In the lab, undoped ZrO2 (tetragonal, P42/nmc) shows a band gap of 5.8 eV. When N substituting for O in ZrO2 (P42/nmc) (1 in 16) is calculated with PBEsol, the calculated max. energy gap near E_F is 2.695 eV and the calculated electronic gap between occupied and empty levels is 0.175 eV. Experiment gives Si0.5Ge0.5 (alloy, amorphous) an optical gap of 1.45 eV (film, hydrogenated a-Si,Ge:H, about 50 at.% Ge, glow discharge, Tauc plot). When a neutral Ge-on-Si antisite (next to 3 Ge and 1 Si) in SiGe (Pmc21) (24-atom cell) is calculated with MS2, the calculated max. energy gap near E_F is 0.902 eV and the calculated electronic gap between occupied and empty levels is 0.902 eV. In experiments on GaAl2N3 (alloy, P63mc), the band gap is 4.87 eV (film, optical transmittance and reflectance). We ran HSE06 on a silicon atom occupying a gallium lattice site in GaAl₂N₃ (P6₃mc) (doped with 25% silicon) (remark: doubtful) and found that its calculated max. energy gap near E_F is 2.636 eV, its net spin magnetisation per cell is 0.185 μB and its maximum site-projected spin moment is 0.041 μB. We ran r²SCAN on a cadmium atom occupying a gallium lattice site in In₃GaSbP₃ (R3m) (on 1 of 4 sublattice sites) and found that its calculated max. energy gap near E_F is 0.416 eV and its calculated electronic gap between occupied and empty levels is 0.000 eV. We ran PBEsol on an antimony atom occupying a germanium lattice site in ordered Ge₀.₁₂₅Si₀.₈₇₅ (R3m) (on 1 of 4 sublattice sites) and found that its calculated max. energy gap near E_F is 0.330 eV and its calculated electronic gap between occupied and empty levels is 0.000 eV. We ran PBE+D3(BJ) on Ge3Si3N8 (R3) and found that its calculated max. energy gap near E_F is 3.284 eV and its calculated electronic gap between occupied and empty levels is 3.284 eV. When TiO2 (P42/mnm) is measured, the band gap is 3.0 eV (rutile, direct). When rutile (TiO₂) is calculated with HSE06, the calculated max. energy gap near E_F is 3.374 eV and the calculated electronic gap between occupied and empty levels is 3.374 eV. When a neutral Na-on-As antisite in Na3As (P63/mmc) (24-atom cell) is calculated with PBEsol, the calculated max. energy gap near E_F is 0.762 eV and the calculated electronic gap between occupied and empty levels is 0.000 eV.